Simulation summary

When Zr$_{2}$Cu in Cmce is calculated with r2SCAN, the volume is 20.2 Å³/atom. When Zr2Cu (I4/mmm) is measured, the volume is 19.33 Å³/atom (diffraction).

When NaOH·3H2O in Pc is calculated with r2SCAN, the volume is 7.6 Å³/atom.